DFT results

As measured, BaSn2S3 (P21/m) has a volume of 26.70 Å³/atom (diffraction). We ran LDA on BaSn2S3 (space group I4/mmm) and found that its atomic volume is 26.1 Å³ per atom. We ran r²SCAN on Au2AgSn3In2 (space group P-4m2) and found that its electronic density of states near the Fermi level (within about 0.2 eV) is 0.389 states/eV per atom. When Au4Ag2ZnCd (space group I4/mmm) (+2% uniaxial strain along [110]) is calculated with r2SCAN+SOC, the electronic density of states near the Fermi level (within about 0.2 eV) is 0.284 states/eV per atom. When Ge4SnC3 (space group P3m1) is calculated with GFN1-xTB (tight binding) (remark: without LO-TO splitting), the highest-frequency Γ mode without LO–TO splitting is 865 cm-1. In the lab, AlN (F-43m) shows a highest zone-centre phonon of 646 cm⁻¹ (film, infrared spectroscopic ellipsometry). When AlN (space group F-43m) (at 1.5 GPa) is calculated with r²SCAN (remark: without LO-TO splitting), the highest-frequency Γ mode without LO–TO splitting is 674 cm-1. When hydrogen chloride (space group P6_3mc) is calculated with PET-OMat-S (machine-learned potential), the lowest q = 0 optical phonon frequency ν_opt (minus sign if imaginary) is -104.8 cm-1. In experiments on VO2 (P21/c), the optical gap is 0.6 eV (threshold of d-d transitions, optical absorption). We ran r²SCAN on vanadium(IV) oxide (space group Fm-3m) (remark: doubtful) and found that its calculated energy band gap is 0.00 eV. We ran HISS on YNiB2 (space group Amm2) (at 6 GPa) and found that its atomic volume is 12.9 Å³ per atom. When barium gallate (space group I4_1/a) is calculated with HSE06, the average electron effective mass is 0.33 m0. When PbSnSeTe (space group Amm2) (-1% biaxial strain in the (010) plane) is calculated with r2SCAN+rVV10, the energy difference ΔE with respect to the unstrained lattice is 1.166 meV per atom and the average in-plane stress (σxx + σyy)/2 (tensile > 0) is -0.605 GPa. We ran r²SCAN on SrCu2 (space group Fd-3m) and found that its electronic density of states near the Fermi level (within about 0.2 eV) is 0.674 states/eV per atom and its ρ × λ (directional average) is 26.51 10⁻¹⁶ Ω m². We ran HSE06 on LaPdZnGe2 (space group I-4m2) (+1% biaxial strain in the (110) plane) and found that its calculated energy band gap is 0.00 eV. When NbRu2CN2 (space group Amm2) is calculated with HISS+SOC, the calculated energy band gap is 0.00 eV. We ran r2SCAN+D3(BJ)-ATM on Sc2ZnGeO6 (space group R3) and found that its E_f is -2.80 eV atom⁻¹. When Y2ZrAs3 (space group I4/mmm) is calculated with LDA, the electronic density of states near the Fermi level (within about 0.2 eV) is 0.285 states/eV per atom. We ran HSE06 on Ba2SrSO6 (space group Fm-3m) and found that its atomic volume is 13.6 Å³ per atom. When Sr2ZnO3 (space group Immm) is calculated with LDA, the lowest q = 0 optical phonon frequency ν_opt (minus sign if imaginary) is -34.15 cm-1. When RuZnGaAl (space group F-43m) is calculated with r2SCAN+D3(BJ)-ATM, the calculated energy band gap is 0.00 eV. As measured, FeSi (cubic B20, P213) has a highest zone-centre phonon of 436 cm⁻¹ (Raman scattering). When FeSi (space group Pm-3m) is calculated with r²SCAN (remark: without LO-TO splitting), the highest-frequency Γ mode without LO–TO splitting is 341 cm-1. When MgCdSi2Sb3P (space group P1) is calculated with PBEsol (remark: doubtful), the average electron effective mass is 0.16 m0. When SbSe2S3F (space group P1) is calculated with r2SCAN+D3(BJ), the hole conductivity effective mass (directional harmonic mean) is 0.628 m0. We ran r2SCAN+D3(BJ) on SnPtS2Se2 (space group C2/m) (+0.8% uniaxial strain along [001]) and found that its maximum distance from S to its first-shell neighbors is 2.576 Å and its average strain perpendicular to the loading direction is -0.275 %. In experiments on unstrained LiO (P63/mmc), the optical gap is 3.0 eV (powder, 295 K, UV/Vis diffuse reflectance). We ran HSE06 on Föppl-structure dilithium peroxide (+1.6% biaxial strain in the (10-10) plane) and found that its calculated minimum direct band gap is 4.106 eV. Experiment gives unstrained SnO2 (P42/mnm) a band gap of 3.5 eV (approximate). When rutile SnO2 (space group P42/mnm) (+4.5% shear strain between [001] and [110]) is calculated with r²SCAN, the calculated minimum direct band gap is 1.713 eV.